orthorhombic CdCs2Br in Cmcm by PET-MAD-S 1.6 (machine-learned potential) => average volume per atom 51.4 Å³/atom
ZrSnTe in P4/nmm by AM05 => average volume per atom 23.6 Å³/atom
monoclinic GaInLu4N6 in P2/m by PET-OMat-S (machine-learned potential) => average volume per atom 12.8 Å³/atom
hexagonal molybdenum phosphide, -2% biaxial strain parallel to (11-20) by BLYP => average volume per atom 15.0 Å³/atom; vs lab value: unstrained MoP (P-6m2): volume = 14.35 Å³/atom (diffraction)
monoclinic Ga3InAsSb3 in Pm by PET-MAD-S 1.6 (machine-learned potential) => average volume per atom 28.8 Å³/atom
monoclinic Bi2PtPdSr2 in Pc by SOGGA => average volume per atom 27.6 Å³/atom
Sn2Ge7Si in Imm2 by GFN1-xTB (tight binding) => average volume per atom 25.4 Å³/atom
monoclinic HgZnMgO3 in P2/m, ε_[001] = +1%, uniaxial by r2SCAN meta-GGA => average volume per atom 11.9 Å³/atom
orthorhombic CaRb2I3Cl in Immm by r2SCAN meta-GGA => average volume per atom 43.9 Å³/atom
tetragonal NiRu2Y3 in P4/mmm, -1% biaxial strain parallel to (110) by DFT (PBEsol) => average volume per atom 18.6 Å³/atom
tetragonal Pd2ZrCa in P4/mmm by MS0 => average volume per atom 20.6 Å³/atom
monoclinic MoRe2S3Se2Te in Cm by rVV10 => average volume per atom 21.0 Å³/atom
hexagonal CuKS in P-6m2 by revTPSS => average volume per atom 21.7 Å³/atom
trigonal Zn4CdMgTe6 in P3m1 by DFT-LDA => average volume per atom 29.2 Å³/atom
hexagonal sodium phosphide in P6_3/mmc by WC => average volume per atom 23.4 Å³/atom; vs lab value: volume = 23.32 Å³/atom (165 K, diffraction)
orthorhombic Al2GaScN4 in Pmm2 by GAM => average volume per atom 12.0 Å³/atom
cubic GaPd2Zr in Fm-3m by HSE06 hybrid DFT => average volume per atom 16.5 Å³/atom
TaNb2Pt3Al6 in Cmmm by PET-OMat-S (machine-learned potential) => average volume per atom 15.8 Å³/atom
trigonal Zn3Mg3S4Se2 in P3m1 by DFT (PBEsol) => average volume per atom 22.0 Å³/atom
orthorhombic ordered PtSe0.5S0.5 in Fmmm by DFT (PBEsol) => average volume per atom 19.8 Å³/atom
tetragonal ordered GaAs0.8Sb0.2 in I-4m2 by HSE06 hybrid DFT => average volume per atom 24.1 Å³/atom
GaAlSeS in P3m1 by rVV10 => average volume per atom 23.9 Å³/atom
orthorhombic Sb2Te5 in Fdd2 by BLYP => average volume per atom 47.8 Å³/atom
rhombohedral Ga2In2AsP3 in R3m, under 1 GPa pressure by r2SCAN meta-GGA => average volume per atom 23.5 Å³/atom